Compound	Symmetry	Case	Theory	Result	experiment
germanium (Ge)	#4	-	r²SCAN	ρ 5.76 g/cc; E_compound − E_competing phases 181 meV/atom; atomization energy per atom 3.70 eV/atom	Ge (Fd-3m): cohesive energy = 3.903 eV per atom (enthalpy of atomization); Ge (diamond structure, Fd-3m): density = 5.4 g/cm³
Nb2MoO6	#14	-	r²SCAN	mean atomic volume 11.3 Å3/atom	-
Ta3Te5	C2/m	-	r2SCAN+rVV10	mean atomic volume 26.6 Å3/atom	-
LiInGe2P4	#82	light: 520, lifetime: 1, gap: HSE06, bands: semilocal	HSE06, with r2SCAN's spin-orbit correction	calculated absorber band gap in the cell 1.88 eV	-
BaTh2P2Se2	#82	-	r2SCAN+rVV10	modulus of elasticity in shear 41 GPa; elastic modulus 104 GPa	-
Th2SbN	#129	-	r²SCAN	compression modulus 96 GPa	-
Ba2Ru2ZnSb4	#115	-	r²SCAN	magnetization M 0.00 μB/atom	-
AuSn5Ge	#156	-	r²SCAN	mean atomic volume 30.8 Å3/atom	-
Al8Cr3O15	#10	-	r2SCAN+U	magnetization M 0.00 μB/atom	-
Rb3Y2(AsO4)3	R-3c	-	r²SCAN	calculated band gap 4.97 eV	-
CrTiMoO6	#113	-	r2SCAN+U	ρ 5.10 g/cc; E_compound − E_competing phases 13 meV/atom	-
Ir2Au3	#10	-	r²SCAN	mean atomic volume 16.2 Å3/atom	-
RbFeO2	Ima2	-	r2SCAN+U	maximum local moment m_max 3.67 μB; saturation magnetization 0.00 T; min(E_non-FM) − E_FM -338.2 meV per magnetic atom	RbFeO2 (Pbca): ordered moment = 3.925 μB (for Fe, neutron powder diffraction)
Rh2VGe	#139	-	r²SCAN	compression modulus 222 GPa	-
Ca(BrO3)2	#147	-	HSE	calculated lowest direct bandgap 6.41 eV	-
ZnCr4N3	#12	-	r²SCAN	ρ 6.32 g/cc; atomization energy per atom 4.34 eV/atom; DOS at the Fermi level 0.307 per eV per atom	-
RaRhCuH6	#14	-	r2SCAN+rVV10	formation energy -0.37 eV/atom	-
S6O18	#2	-	r2SCAN+D4	magnetization M 0.00 μB/atom	-
ZrMo2N4	#29	spin-unpolarized	r²SCAN	mean atomic volume 11.4 Å3/atom	-
Sr3Y2Sb4	#164	-	r²SCAN	ρ 4.47 g/cc; E_compound − E_competing phases 209 meV/atom; atomization energy per atom 3.76 eV/atom; DOS at the Fermi level 0.43 per eV per atom	-
Cs5KAsI3	#4	-	r²SCAN	calculated band gap 0.82 eV	-
HfSi3	#51	-	r²SCAN	formation energy -0.39 eV/atom	-
W3MnC4	#187	-	GGA-PBEsol	compression modulus 388 GPa	-
Ca3NbO5	#12	-	r²SCAN	mean atomic volume 14.3 Å3/atom	-
Rb2Ni2O5	#5	-	r2SCAN+U	maximum local moment m_max 1.81 μB; saturation magnetization 0.00 T	-
Zr7CN8	C2/m	-	HSE	calculated band gap 0.57 eV	-
InSn2Sb	R3m	-	r2SCAN+rVV10	ρ 5.63 g/cc; E_compound − E_competing phases 25 meV/atom; atomization energy per atom 3.14 eV/atom; DOS at the Fermi level 0.00 per eV per atom	-
InNbO3	#2	-	r²SCAN	formation energy -2.25 eV/atom	-
PO2	#11	-	r2SCAN+rVV10	magnetization M 0.00 μB/atom	-
VCr2Cu	#11	-	r²SCAN	mean atomic volume 12.7 Å3/atom	-
Cu3GaO6	#166	-	r²SCAN	mean atomic volume 13.0 Å3/atom	-
ScRhCu2	#75	-	r²SCAN	mean atomic volume 14.4 Å3/atom	-